Computed values

formula & space group & system & theory & remark & result & observed \\
\hline
HgZn₃S₄ & P-4m2 & +2.4% biaxial strain parallel to (001), zero out-of-plane strain & HSE06@PBE & - & calculated band gap Eg 2.1 eV & - \\
WMoO6 & - & sheet & vdW-DF-cx & doubtful & ionization potential 8.2 eV & - \\
V₃Pb & P6₃/mmc & +1% biaxial strain parallel to (0001), zero out-of-plane strain & LDA & - & DOS near EF (about ±0.2 eV) 1.410 states/eV per atom & - \\
GeSi₂N₄ & Pm & - & PBE & - & mh* (harmonic average over directions) 1.171 m_0 & - \\
InY₂AlN₄ & P3m1 & +1% isotropic strain within the (0001) plane & HSE06@PBE & doubtful: differences from other cells or methods may come from unequal k-meshes, smearings or other settings & calculated band gap Eg 2.0 eV & - \\
Ni₂AsBi & P-6m2 & -1.5% isotropic strain within the (0001) plane & PBE & - & DOS near EF (about ±0.2 eV) 0.583 states/eV per atom; average vF 5.692 10⁵ m/s & - \\
Hf₂CoPt₃Si₄ & P-4m2 & - & PBE & - & cell parameter a 3.904 angstrom; c 10.13 angstrom; mass density 11.98 g/cm^3; avg. NN distance rNN 2.459 angstrom; shortest center-to-vertex distance in the Hf coordination polyhedron 2.968 angstrom; maximum first-shell bond length around hafnium 3.283 angstrom & - \\
Al8P7As & Pmm2 & - & PBE & - & maximum first-shell bond length around phosphorus 2.396 angstrom & - \\
hexagonal diamond silicon & P6₃/mmc & uniaxially strained by +1% along [1-100], zero transverse strain & PW91 & without LO-TO splitting & highest optical phonon frequency at Γ 495 cm⁻¹ & unstrained Si (4-layer polytype, P63/mmc): highest zone-centre phonon 516 cm⁻¹ (powder, Raman at room temperature) \\
Al₆As₅Sb & P3m1 & - & PBE & - & average volume per atom 25 Å3/atom & - \\
NaSb2 & Fd-3m & on the lattice of NaBi2 & MS2 & doubtful & DOS near EF (about ±0.2 eV) 0.382 states/eV per atom & - \\
Ti₃Mo₃C₂N₄ & P3m1 & - & PET-MAD-S 1.6 (machine-learned potential) & - & B0 285 GPa & - \\
TaMoS₄ & Pm & - & rev-vdW-DF2 & - & cell parameter a 5.646 angstrom; b lattice parameter 3.253 angstrom; c 6.302 angstrom; mass density 6.097 g/cm^3; avg. NN distance rNN 2.431 angstrom; interaxial angle β in the conventional cell 107.6 ° & - \\
tungsten disulphide (WS₂) & - & 2D form & LDA & - & minimum optical phonon frequency ω_min at the Γ point (imaginary modes negative) 299.8 cm⁻¹ & - \\
MgSn₃O₄ & P4mm & in the CdSn₃O₄ lattice & PBE+D3(BJ) & - & avg. NN distance rNN 2.159 angstrom; average Mg-site bond length (4 nearest neighbors) 1.998 angstrom & - \\
WMoS₄ & Pmma & - & HSE06 & - & calculated smallest valence-to-conduction band gap at the same k-point 2.047 eV & Mo0.5W0.5S2 (alloy, P63/mmc): smallest direct gap 1.86 eV (300 K, A exciton transition energy, exciton binding not added) \\
TaMoCo₄ & P-6m2 & - & PBEsol & - & mass density 11.96 g/cm^3; avg. NN distance rNN 2.436 angstrom; cell parameter a 4.652 angstrom; c 7.596 angstrom; average Mo-site bond length (16 nearest neighbors) 2.751 angstrom & - \\
Zn6WO8 & Fm-3m & - & r²SCAN & doubtful & minimum optical phonon frequency ω_min at the Γ point (imaginary modes negative) 52.29 cm⁻¹ & - \\
HfTi3O8 & C222 & - & GFN1-xTB (tight binding) & doubtful & electron effective mass 1.19 m_0 & - \\
Mg2HgS2Se & Cm & on the lattice of Cd2HgS2Se & r²SCAN & - & calculated band gap Eg 1.8 eV & - \\
SbInSe₂Te & R3m & - & PBE+D3(BJ) & - & average volume per atom 27 Å3/atom & - \\
TaRuCoAl & P4mm & - & MACE-MPA-0 (machine-learned potential) & - & B0 223 GPa & - \\
HfMoN2 & P-6m2 & - & r2SCAN+D3(BJ)+SOC & - & DOS near EF (about ±0.2 eV) 0.553 states/eV per atom; average vF 2.656 10⁵ m/s & - \\
In3Ga2P3As2 & Imm2 & - & PET-OMAD-S (machine-learned potential) & - & average volume per atom 24 Å3/atom & - \\